Computed values

Ni9TaSb2 [Pmmn] by r²SCAN → cell volume per atom 12.3 Å3/atom
columbite cadmium metaniobate by HSE06 → calculated bandgap 5.16 eV
Pb15BeZr16O48 [Imm2] by r²SCAN → total magnetic moment per atom 0.00 μB/atom
RhNbGe [Pnma], (112) face by r²SCAN → surface formation energy 2.02 J m-2
ZnHg2Te3 [Cc], interstitial Ag atom (Ag_i) by r2SCAN+rVV10 → binding energy of an extra silver atom to the host lattice -1.40 eV, volume change on inserting one Ag atom 19.0 Å^3, change in total magnetization of the cell upon insertion of one Ag atom 0.00 μB
Sr8RhZr7O24 [P-1], (201) surface by r²SCAN (remark: perhaps lowered by a distortion) → surface formation energy 1.31 J m-2
Ir8GaCu8Sr15O48 [P1] by r2SCAN+U → density 7.05 g cm⁻³, E_compound − E_competing phases 27 meV/atom
Ga2NiCo6Fe3 [P-3m1], neutral Co vacancy defect (v_Co), in the cobalt-rich limit by r²SCAN → formation energy 1.37 eV
CdAg2SiTe4 [I-42m] by r²SCAN → total magnetic moment per atom 0.00 μB/atom
La2Pd5Ge2 [P4/mmm], (001) surface by r²SCAN → E_ads(H) from r2SCAN -0.51 eV, E_ads(S) from r2SCAN -2.33 eV, hydrogen adsorption energy minus sulfur adsorption energy with the r2SCAN meta-GGA functional 1.82 eV
SnHgTl2Te4 [I-42m] by r2SCAN+rVV10 → density 7.86 g cm⁻³, E_compound − E_competing phases -16 meV/atom, cohesion energy 2.63 eV/atom
SnZnNi2 [Fm-3m] by r²SCAN → shear modulus G 41 GPa, Young's modulus (Y) 113 GPa
bismuth tungstate [C2/m], neutral O vacancy defect (v_O), in the oxygen-rich limit by r²SCAN → formation energy 3.80 eV
Sn2TiO6 [P42/mnm] by r²SCAN → K_0 217 GPa
SnDySbO6 [P312], Ga incorporated on the Sn sublattice (Ga_Sn) by the study of a defect (r2SCAN, against HSE06's band edges, with one trapped carrier's self-interaction removed) → defect formation energy E_f (E_F at midgap, most favorable chemical potentials) 0.65 eV
C15 YFe2 [Fd-3m] by r²SCAN → maximum on-site magnetic moment 2.58 μB, J_s 0.86 T, magnitude of the spin polarisation of the Fermi-level density of states 75 %, energetic preference for ferromagnetism over the lowest-lying alternative ordering 81 meV per magnetic atom [measured: ordered moment = 1.77 μB (MgCu2 type, for Fe), saturation moment per atom = 1 μB (10 K, saturation magnetisation)]